At the MS1 level, ZrGe2 (P6222) shows an enthalpy of formation of -0.60 eV/atom.

At the DFT-r2SCAN level, MgHf3Ir2NiIn2 (Amm2) shows an enthalpy of formation of -0.62 eV/atom.

According to N12, CsKNa2Cd4P4 (I4mm) has an average volume per atom of 25.5 A^3/atom.

At the DFT-PBEsol level, tetragonal PdAu4Ag3 (I4/mmm) (+2.4% biaxial strain parallel to (001), zero out-of-plane strain) shows a DOS within ~0.2 eV of EF of 0.320 states/eV per atom, an E_strained − E_unstrained of 17.47 meV atom⁻¹ and a direction-averaged in-plane stress σip (positive for tension) of 6.561 GPa.

At the DFT-r2SCAN level, monoclinic Ir2SnPb7 (Cm) (+0.5% equibiaxial strain in (001)) shows a d_max from Sn to its first coordination shell of 2.719 Å and an ε⊥ (normal to the (001) plane) of -0.312 %.

At the PET-OMat-S (machine-learned potential) level, Ta3AgAu2Zn6 (Cmmm) shows a polycrystalline shear modulus in the Voigt-Reuss-Hill approximation of 47.56 GPa, a modulus of elasticity (Hill average) of 127.0 GPa, a VRH Poisson's ratio of 0.335, a longitudinal wave velocity of the polycrystalline aggregate of 3.942 km s⁻¹, a transverse sound velocity vt of the polycrystalline aggregate of 1.965 km s⁻¹ and a θD from the mean sound velocity of 259.7 K.

At the DD-r2SCANH level, triclinic InSeO3H (P-1) shows a calculated min. direct gap of 4.487 eV and a median of the optical transition energies of 9.624 eV.

At the r2SCAN+rVV10 level, orthorhombic WPt2Co (Cmcm) (at p = 4 GPa) (remark: doubtful) shows an average volume per atom of 13.9 A^3/atom.

At the r2SCAN+rVV10 level, monoclinic C2H4N2NiS4 (P21/c) (remark: doubtful) shows a hole effective mass (harmonic mean over directions) of 6.897 mₑ.

Experimentally, Cs3AuGe4 (Pmmn) has a volume of 35.69 Å³/atom (diffraction). At the DFT-r2SCAN level, orthorhombic Cs3AuGe4 (Pmmn) shows an average volume per atom of 36.7 A^3/atom.

According to DFT-r2SCAN, hexagonal La2GaAl2Sn (P-6m2) has an average volume per atom of 25.8 A^3/atom.

At the r2SCAN+rVV10 level, monoclinic Mn2CN2O2 (C2/m) (remark: doubtful: it includes the strain energy of another functional's geometry) shows an enthalpy of formation of -0.98 eV/atom.